First-principles data

Compound	Symmetry	System	Method	Remark	Highest optical phonon frequency at Γ [cm-1]	lab value
AlNi3	Fm-3m	at 12 GPa	EAM (force field)	without LO-TO splitting	382	-
zinc-blende GaP	-	-1% biaxial strain in the (001) plane	PBEsol+D3(BJ)	without LO-TO splitting	383	unstrained GaP (zinc blende, F-43m): highest zone-centre phonon = 367 cm⁻¹ (Raman spectroscopy)
AlAg	Pmmn	+2.4% biaxial strain in the (010) plane	DFT-PBE	without LO-TO splitting	266	-
ScKO2	R-3m	-	DFT (LDA)	without LO-TO splitting	536	-
AlGa2P2Sb	Imm2	on the lattice of Ga2AlAs2Sb	DFT-PBEsol	without LO-TO splitting	367	-
GaAlNP	P3m1	+2% biaxial strain in the (0001) plane, other dimensions held	DFT (LDA)	without LO-TO splitting	544	-
GePb5	P3m1	-	PET-OMat-S (machine-learned potential)	without LO-TO splitting	155	-
InGaSe2	P-3m1	-	PET-OMat-S+D3(BJ) (machine-learned potential)	without LO-TO splitting	260	-
α-Zr	P63/mmc	-	CHGNet 0.3.0 (machine-learned potential)	without LO-TO splitting	117	-
NiPtMo2	P2/m	-	MACE-MPA-0 (machine-learned potential)	without LO-TO splitting	164	-
HfCdRb2Se4	P-6m2	-	PET-OMAD-S (machine-learned potential)	without LO-TO splitting	241	-
SiGe	R-3m	-2% biaxial strain in the (0001) plane	Tersoff (force field)	without LO-TO splitting	532	Si0.5Ge0.5 (diamond-type random alloy, Fd-3m): highest zone-centre phonon = 490 cm⁻¹ (film, 300 K, Raman scattering)
TaS2	-	sheet	DFT-r2SCAN	without LO-TO splitting	399	-
Al4PN3	P-43m	-	PET-OMat-S (machine-learned potential)	without LO-TO splitting	561	-
TiPtSi	Pnma	-0.8% biaxial strain in the (001) plane	PET-OMAD-S (machine-learned potential)	without LO-TO splitting	443	-
FeSi2	P4/mmm	+1.5% uniaxial strain along [100]	DFT-PBE	doubtful: differences from other cells or methods may come from unequal k-meshes, smearings or other settings; without LO-TO splitting	540	-
C40 CrSi2	P6222	+3% uniaxial strain along [0001], other dimensions held	SevenNet-0 (machine-learned potential)	without LO-TO splitting	321	unstrained CrSi2 (P6422): highest zone-centre phonon = 456 cm⁻¹ (single crystal, 295 K, circularly polarised Raman)
MnTiBa2O6	P4/mmm	-	PET-OMat-S (machine-learned potential)	not the ground state; without LO-TO splitting	571	-
Sn2ZrBa3O9	P4/mmm	+1.2% biaxial strain in the (001) plane	DFT-PBE	without LO-TO splitting	699	-
Mo2Ni3Ag3	Pm	-	PET-OMat-S (machine-learned potential)	without LO-TO splitting	232	-
GdHgTl	P63/mmc	-	MACE-MPA-0 (machine-learned potential)	without LO-TO splitting	115	-
Ge3Si	R3m	-	DFT-PBEsol	without LO-TO splitting	395	-
CoPtNi2Si4	P21/m	-	SevenNet-0 (machine-learned potential)	without LO-TO splitting	392	-
h-BN-type MgO	-	at 8 GPa	rigid-ion Morse (force field)	without LO-TO splitting	659	MgO (rocksalt, Fm-3m) at ambient pressure: highest zone-centre phonon = 396 cm⁻¹ (single crystal, 300 K, infrared spectroscopic ellipsometry)